Computed values

PBEsol predicts that B4 Mn1 W1 (space group P21/m) has an average volume per atom of 8.4 A^3/atom. r2SCAN gives Hf6 Pd1 Sb1 (space group Pm-3) an average volume per atom of 20.6 A^3/atom. PBEsol gives Ba2 O6 Sn1 Ti1 (space group Fm-3m) an average volume per atom of 13.2 A^3/atom. PBEsol predicts that Au1 K3 O2 Rb2 Te1 (space group P-4m2) has an average volume per atom of 30.8 A^3/atom. When IrO2 (P42/mnm) is measured, the volume is 10.68 Å³/atom (diffraction). PBEsol predicts that pyrite IrO2 has an average volume per atom of 9.6 A^3/atom. PET-MAD-S 1.6 (machine-learned potential) gives C5 Ta6 (space group C2/m) an average volume per atom of 12.0 A^3/atom. PBEsol predicts that MoW3Cr9 (space group R3m) has an average volume per atom of 12.7 A^3/atom. r2SCAN predicts that Au2HgSiSTe2Se (space group Cm) has an average volume per atom of 27.6 A^3/atom.